crystal; symmetry; case; lab value; functional; remark; highest optical phonon frequency at Γ [cm⁻¹]
ZrAuCl6; No. 2; -; -; HSE06+D3(BJ); without LO-TO splitting; 353
InGa5P3As3; P3m1; -; -; DFT-PBEsol; without LO-TO splitting; 362
SrSn4Se5; Immm; -; -; PET-OMAD-S (machine-learned potential); without LO-TO splitting; 181
Hf6NiGa2; No. 189; -; -; DFT-PBEsol; without LO-TO splitting; 221
PdMn8; I4/mmm; on the lattice of PdNi8; -; DFT-PBEsol; without LO-TO splitting; 322
Zn2BN2Cl; C2/c; -; -; PBEsol0; without LO-TO splitting; 1738
MgSrF2; No. 166; -; -; DFT-PBEsol; without LO-TO splitting; 306
chalcopyrite ZnGeP2; I-42d; +1% biaxial strain in the (110) plane; unstrained ZnGeP2 (I-42d): highest zone-centre phonon 399 cm⁻¹ (optical phonon spectroscopy); SevenNet-0 (machine-learned potential); without LO-TO splitting; 305